Simulation summary

- ordered NaCaSb₀.₅As₀.₅ [Pmm2]: MACE-MPA-0 (machine-learned potential) (remark: doubtful: it relaxed to a cell whose proportions differ from the given one's by over 8%; without LO-TO splitting) highest phonon wavenumber at q = 0 (without LO–TO splitting) 255 1/cm
- SrKCO₃F [P6̄m2], uniaxial [0001] strain of +4.5%, laterally clamped: PBE+D3(BJ)-ATM (remark: without LO-TO splitting) highest phonon wavenumber at q = 0 (without LO–TO splitting) 1402 1/cm
- t-HfO₂, +3% [100] uniaxial strain: DFT-r2SCAN (remark: without LO-TO splitting) highest phonon wavenumber at q = 0 (without LO–TO splitting) 670 1/cm; vs experiment: unstrained HfO2 (P21/c): highest zone-centre phonon 773 cm⁻¹ (Raman scattering)
- YRh3C [Pm-3m], -1.5% uniaxial strain along [111]: DFT-PBEsol (remark: without LO-TO splitting) highest phonon wavenumber at q = 0 (without LO–TO splitting) 394 1/cm
- HfGeSi₂O₈ [I4̄m2]: SevenNet-l3i5 (machine-learned potential) (remark: without LO-TO splitting) highest phonon wavenumber at q = 0 (without LO–TO splitting) 1045 1/cm
- Al₂Ni [Immm]: DFT-PBE (remark: without LO-TO splitting) highest phonon wavenumber at q = 0 (without LO–TO splitting) 440 1/cm
- Al₂Ga₂SiO₈ [C2/m]: DFT-r2SCAN (remark: without LO-TO splitting) highest phonon wavenumber at q = 0 (without LO–TO splitting) 931 1/cm
- RuPt2Ni [P4/mmm], -1.2% uniaxial strain along [110]: PET-OMAD-S (machine-learned potential) (remark: without LO-TO splitting) highest phonon wavenumber at q = 0 (without LO–TO splitting) 224 1/cm
- CuPt-ordered In₀.₅Ga₀.₅As [R3m], (0001)-plane biaxial strain: -1.5%, cell clamped out of plane: DFT-PBEsol (remark: without LO-TO splitting) highest phonon wavenumber at q = 0 (without LO–TO splitting) 259 1/cm
- GaAlPBi [Pmm2]: DFT-PBE (remark: without LO-TO splitting) highest phonon wavenumber at q = 0 (without LO–TO splitting) 366 1/cm
- Li2RhAl [F-43m]: PET-MAD-S 1.6 (machine-learned potential) (remark: without LO-TO splitting) highest phonon wavenumber at q = 0 (without LO–TO splitting) 454 1/cm
- YSc2In2N5 [Immm], +0.8% biaxial strain in the (001) plane: DFT-PBE (remark: without LO-TO splitting) highest phonon wavenumber at q = 0 (without LO–TO splitting) 567 1/cm